Computed values

Q: What does PET-OMat-S (machine-learned potential) give for InAlGe (space group P6₃/mmc) (remark: doubtful: it relaxed to a cell whose proportions differ from the given one's by over 8%; without LO-TO splitting)?
A: The ω_max(Γ) is 314 1/cm.

Task: estimate the PET-OMAD-S (machine-learned potential) result for PbCd5Se6 (space group P3m1) (remark: without LO-TO splitting).
Answer: ω_max(Γ) 195 1/cm

Task: estimate the DFT-PBE result for BaSi₂ (barium disilicide) (space group P3̄m1) (constrained to the CaSi₂ lattice) (remark: without LO-TO splitting).
Answer: ω_max(Γ) 507 1/cm
Measurements on BaSi2 (orthorhombic, Pnma) find a highest zone-centre phonon of 486 cm⁻¹ (film, Raman microscopy).

Q: What does DFT-PBEsol give for KNaGa₂Te₄ (space group I422) (under uniaxial strain of -1% in the [110] direction) (remark: without LO-TO splitting)?
A: The ω_max(Γ) is 224 1/cm.